Simulation summary

Crystal & Symmetry & System & experimental value & Functional & Remark & Result \\
\hline
Pd3Ni5Si8 & Pm & -1.5% biaxial strain in the (010) plane & - & MACE-MPA-0 (machine-learned potential) & - & energy relative to the unstrained cell 2.552 meV/atom; mean in-plane stress, positive in tension -2.000 GPa \\
CaAgCoAs$_2$ & I-4m2 & -1% equibiaxial strain in (001) & - & r2SCAN & - & net magnetic moment 0.00 μB/atom \\
Pt$_2$CuAl & P4/mmm & +3.6% axial strain in the [001] direction & - & LDA & - & lowest optical phonon at the zone centre (negative if imaginary) 88.28 cm⁻¹ \\
LaBi2FeO6 & R3 & at 10 GPa & - & LAK & - & largest spin moment on one atom 4.105 μB \\
Cd2SSe & R3m & - & - & PBEsol & - & volume 26.5 Å³/atom \\
C$_2$Si$_3$ & Cm & -1.2% axial strain in the [100] direction & - & non-SCC DFTB (tight binding) & - & energy relative to the unstrained cell 1.776 meV/atom; uniaxial stress, positive in tension -3.054 GPa \\
Mn$_2$Fe$_2$PdNi$_3$ & P4mm & -1.5% axial strain in the [001] direction & - & PET-OMat-S (machine-learned potential) & - & volume 12.4 Å³/atom \\
Mg$_3$Zn$_2$CdSe$_6$ & P31m & - & - & r2SCAN+D4 & without LO-TO splitting & highest zone-center phonon frequency 297 cm-1 \\
WMoO$_6$ & - & nanosheet, uniaxially strained by -2.4% along a shortest lattice vector & - & PW91 & - & calculated smallest direct gap 2.211 eV \\
Hf$_2$N$_2$O & Cm & +6.75% shear deformation between [010] and [100] & - & PBE & - & calculated smallest direct gap 2.155 eV \\
Ba$_2$PCl & R-3m & +3% equibiaxial strain in (10-10) & - & SevenNet-l3i5 (machine-learned potential) & - & energy relative to the unstrained cell 9.828 meV/atom; mean in-plane stress, positive in tension 1.331 GPa \\
R-niobia & - & ε = +2% along [100], all other strain components zero & Nb2O5 (α): electron mass 4 m_e (oxygen-deficient, n-type, Seebeck effect) & PW91 & - & mean electron effective mass 0.67 m_e \\
TiTaC$_2$ & R3m & +1% equibiaxial strain in (0001) & - & PET-MAD-S 1.6 (machine-learned potential) & - & volume 13.7 Å³/atom \\
SnZrO$_3$ & Pm-3m & optimized from Pm-3m input geometry & - & r2SCAN & - & formation energy -2.52 eV/atom \\
MgZn$_4$S$_5$ & R3m & - & - & MACE-MPA-0+D3(BJ) (machine-learned potential) & - & lowest optical phonon at the zone centre (negative if imaginary) 40.84 cm⁻¹ \\
barium hypomanganate & R-3m & - & - & r2SCAN+rVV10 & - & mean electron effective mass 1.68 m_e \\
Ba$_3$WSe$_6$ & Fm-3m & - & - & PBEsol & - & volume 31.7 Å³/atom \\
CsNaGe2Br6 & Pm & - & - & PBEsol & - & hole mass (harmonic mean over directions) 1.256 m_e \\
K$_2$TaSbO$_6$ & P4/mmm & - & - & revTPSS & doubtful: it includes the strain energy of another functional's geometry & formation energy -2.11 eV/atom \\
ZnCd$_3$Se$_4$ & P-43m & - & - & r2SCAN & - & formation energy -0.77 eV/atom \\
Pt2GeSi & Pmma & -1% biaxial strain in the (001) plane & - & r2SCAN & - & volume 15.1 Å³/atom \\
CrTaO$_3$F$_2$ & Cmcm & - & - & r2SCAN & - & largest spin moment on one atom 2.850 μB \\
LaLuAl$_2$O$_6$ & Imm2 & - & - & PBE0@PBE & - & calculated smallest direct gap 7.108 eV \\
InGaO$_3$ & R-3 & - & InGaO3 (P63/mmc): volume 11.42 Å³/atom (diffraction) & MACE-MPA-0 (machine-learned potential) & - & volume 11.5 Å³/atom \\